KGaSnSe4 [I222] by DFT (PBE) → V/N 34 Å^3/atom
L12 YPd3 [Pm-3m] by SCAN → V/N 17 Å^3/atom; vs experiment: volume 16.89 Å³/atom (diffraction)
Na2CdGe2S6 [Cc] by HSEsol → V/N 24 Å^3/atom; vs experiment: volume 23.93 Å³/atom (293 K, diffraction)
OsTe2 [Pa-3] by r²SCAN-L → V/N 23 Å^3/atom; vs experiment: volume 21.81 Å³/atom (diffraction)